compound; space group; case; experiment; theory; V/N [A^3/atom]
MgHg2WN4; I-42m; -; -; PET-MAD-S 1.6 (machine-learned potential); 15.0
zinc-blende InP; F-43m; -2.25% biaxial strain in the (110) plane; unstrained InP (F-43m): volume = 25.27 Å³/atom (diffraction); GFN1-xTB (tight binding); 26.0
SnZnSeTe; Pm; -; -; DFT-r2SCAN; 30.8
Na3InP2; Ibam; biaxially strained by -2% in the (001) plane; unstrained Na3InP2 (P21/c): volume = 22.15 Å³/atom (diffraction); WC; 24.0
SrCuPtGe2; I-4m2; -; -; DFT-PBEsol; 18.9
WRuNi2; I-4m2; -; -; HISS; 12.3
Lu2Pt2Al; Immm; -; -; DFT-HSE06; 20.0
Sr2LaHfO6; C2/m; -; -; DFT-PBEsol; 15.4
Sr2IrO3; Immm; -; -; r²SCAN-L; 15.3
Li5PTe; P4/mmm; -; -; DFT-PBEsol; 16.7
LaAgAu2; I4/mmm; -; -; DFT-r2SCAN; 22.6
Sc6Os3RuAu2; I4mm; -; -; DFT-r2SCAN; 17.3
MoSiC2; Pmn2_1; -; -; MACE-MPA-0 (machine-learned potential); 11.6
ordered BaRhSi1.5Ge1.5; C2; -; -; BEEF-vdW; 20.8
W2RuNi; P4/mmm; -; -; DFT-HSE06; 13.8
Ta2CrIr; P4/mmm; -; -; DFT (LDA); 14.8
MnCo; Pmma; -; -; DFT-PBEsol; 10.1
L12 Ni3Ge; Pm-3m; [111] axis strained uniaxially by +0.8%; -; PET-OMat-S (machine-learned potential); 11.4
Ti5Co; P4/mmm; -; -; AM05; 15.2
ordered In0.25Ga0.75Te0.75Se0.25; P3m1; biaxially strained by +1.5% in the (0001) plane; -; DFT (LDA); 29.3
Li2HgSiS2Se2; C2; -; -; DFT-r2SCAN; 22.2
CaSnTe2; R-3m; -; -; DFT (LDA); 31.1
ordered Al0.4In0.2Ga0.4As; Cm; -; -; DFT-PBEsol; 23.7
Sn4SSeTe2; R-3m; at 1.5 GPa; -; DFT-HSE06; 28.0
In; Pm-3n; -; In (I4/mmm): volume = 26.14 Å³/atom (diffraction); mBEEF; 26.6
stannite Cu2ZnSnS4; -; [100] axis strained uniaxially by +1.5%; unstrained Cu2ZnSnS4 (I-4): volume = 20.02 Å³/atom (293 K, diffraction); r²SCANh; 19.9
ZnGa2GeN4; Pm; -; -; DFT (LDA); 11.1
La3Zn2Ga; P4/mmm; -; -; r²SCAN+SOC; 26.6
BaLa2Cd; P4mm; -; -; optPBE-vdW; 38.3
rock-salt TaC; Fm-3m; biaxially strained by +1.6% in the (110) plane; unstrained TaC (Fm-3m): volume = 11.04 Å³/atom (diffraction); HSE03+SOC; 11.3
YInO3; Pnma; biaxially strained by +3% in the (001) plane; unstrained YInO3 (P63cm): volume = 13.86 Å³/atom (diffraction); DFT-r2SCAN; 13.3
LiCl; F-43m; -; LiCl (Fm-3m): volume = 17.00 Å³/atom (diffraction); DFT-PBEsol; 20.1